Calculated properties

wurtzite InN (+1.12% shear strain between [1-100] and [11-20]) was studied in B3LYP, where its computed smallest direct gap equals 0.928 eV, its energy relative to the unstrained cell equals 0.464 meV/atom and its shear stress equals 0.782 GPa. In experiments on unstrained InN (wurtzite, P63mc), the band gap is 0.7 eV (298 K, approximate). AlFe2Ti (space group P4/mmm) was studied in PET-OMat-S (machine-learned potential) (remark: without LO-TO splitting), where its highest zone-center phonon frequency equals 345 cm⁻¹. fct PtCo (spins 120° spiral) was studied in DFT (PBEsol), where its density of states within about 0.4 eV of the Fermi level equals 1.831 states/eV per atom and its largest spin moment on one atom equals 1.471 μB. As measured, PtCo (P4/mmm) has an ordered moment of 1.7 μB (for Co, on a powder). C8H8Br4 (space group P21/c) (at 2 GPa) was studied in HSE06+D3(BJ), where its computed band gap equals 4.48 eV. Within r2SCAN meta-GGA, ordered CuGaS0.5Te1.5 (space group P1) (P1 order with 50% unlike pairs) is found to have an energy relative to the C2 order of -0.037 meV/atom. Within DFT (PBEsol), Ba2HfGeO6 (space group P4/mmm) (+1% uniaxial strain along [100]) is found to have an energy relative to the unstrained cell of 1.066 meV/atom and a uniaxial stress, positive in tension of 2.557 GPa. In2O3 (space group C2/m) (-1.5% biaxial strain in the (001) plane) was studied in MACE-MPA-0 (machine-learned potential), where its energy relative to the unstrained cell equals 4.645 meV/atom and its mean in-plane stress, positive in tension equals -4.013 GPa. SnV3O8 (space group P2) was studied in r2SCAN meta-GGA, where its computed band gap equals 0.00 eV. Ga2Mo2C (space group P6_3/mmc) was studied in BEEF-vdW, where its volume equals 14.8 Å³ per atom. V3Ti3Ge5 (space group C2/m) was studied in DFT (PBE), where its largest spin moment on one atom equals 0.000 μB. Within DFT (PBEsol), a 2D form of Sb5P is found to have a formation energy of 0.21 eV per atom. Within v2-sregTM, Ru2Mo2W (space group I4mm) is found to have a density of states within about 0.2 eV of the Fermi level of 0.943 states/eV per atom. AlPSe (space group P2_1/m) was studied in r2SCAN+D3(BJ), where its volume equals 25.0 Å³ per atom. MgSr2O2I2 (space group C2/m) was studied in DFT-LDA, where its computed band gap equals 3.14 eV. InHfS2 (space group R-3m) was studied in WC, where its density of states within about 0.2 eV of the Fermi level equals 0.419 states/eV per atom and its mean Fermi velocity equals 5.999 10⁵ m/s. Within r2SCAN+rVV10, ZnCoAl4O8 (space group F-43m) is found to have a volume of 9.4 Å³ per atom.